Computed values

- orthorhombic Pb4SSe3 (space group Imma, no. 74): DFT-PBEsol lattice constant a 6.006 angstrom, cell parameter along the b axis 6.006 angstrom, c-axis lattice parameter 24.35 angstrom, density ρ 8.302 g cm⁻³, nearest-neighbor distance averaged over all atoms 2.985 angstrom
- tetragonal Fe2Sr2OS2F2 (space group I4/mmm, no. 139): DFT-PBE lattice constant a 4.031 angstrom, c-axis lattice parameter 18.26 angstrom, density ρ 4.534 g cm⁻³, nearest-neighbor distance averaged over all atoms 2.361 angstrom, shortest F–neighbor distance in the first coordination shell 2.490 angstrom, maximum first-shell F–neighbour separation r_max 2.490 angstrom [experiment: a = 4.036, c = 17.991 Å (tetragonal layered oxychalcogenide, 300 K, neutron powder diffraction)]
- tetragonal Pd2Co2RuSi10 (space group I4mm, no. 107), pressure: 12 GPa: DFT-PBEsol lattice constant a 3.710 angstrom, c-axis lattice parameter 29.02 angstrom, density ρ 5.925 g cm⁻³, nearest-neighbor distance averaged over all atoms 2.320 angstrom, average distance from the Pd site to its 8 nearest neighbors 2.436 angstrom
- trigonal Ga3In3N4As2 (space group P3m1, no. 156): DFT-PBE lattice constant a 3.671 angstrom, c-axis lattice parameter 18.16 angstrom, density ρ 5.951 g cm⁻³, nearest-neighbor distance averaged over all atoms 2.195 angstrom, shortest As–neighbor distance in the first coordination shell 2.366 angstrom, maximum first-shell As–neighbour separation r_max 2.523 angstrom
- monoclinic Sn2GeSi3N8 (space group Pm, no. 6), (001) in-plane biaxial strain of -3%: DFT-PBEsol lattice constant a 7.790 angstrom, cell parameter along the b axis 2.994 angstrom, c-axis lattice parameter 8.173 angstrom, density ρ 4.948 g cm⁻³, nearest-neighbor distance averaged over all atoms 1.781 angstrom, shortest Ge–neighbor distance in the first coordination shell 1.809 angstrom
- hexagonal Co5Fe6Dy3B4 (space group P6/mmm, no. 191): DFT-PBE lattice constant a 5.041 angstrom, c-axis lattice parameter 9.939 angstrom
- MgCu2Se2 (space group P-4m2): DFT-PBE lattice constant a 4.348 angstrom, c-axis lattice parameter 5.357 angstrom, density ρ 5.072 g cm⁻³, nearest-neighbor distance averaged over all atoms 2.546 angstrom, shortest Se–neighbor distance in the first coordination shell 2.513 angstrom, maximum first-shell Se–neighbour separation r_max 2.595 angstrom
- rhombohedral Sn2NaAs2 (space group R-3m, no. 166): DFT-PBEsol lattice constant a 4.004 angstrom, c-axis lattice parameter 27.52 angstrom, density ρ 5.350 g cm⁻³, nearest-neighbor distance averaged over all atoms 2.764 angstrom, shortest Na–neighbor distance in the first coordination shell 3.076 angstrom, maximum first-shell Na–neighbour separation r_max 3.076 angstrom [experiment: a = 4.006, c = 27.581 Å (diffraction)]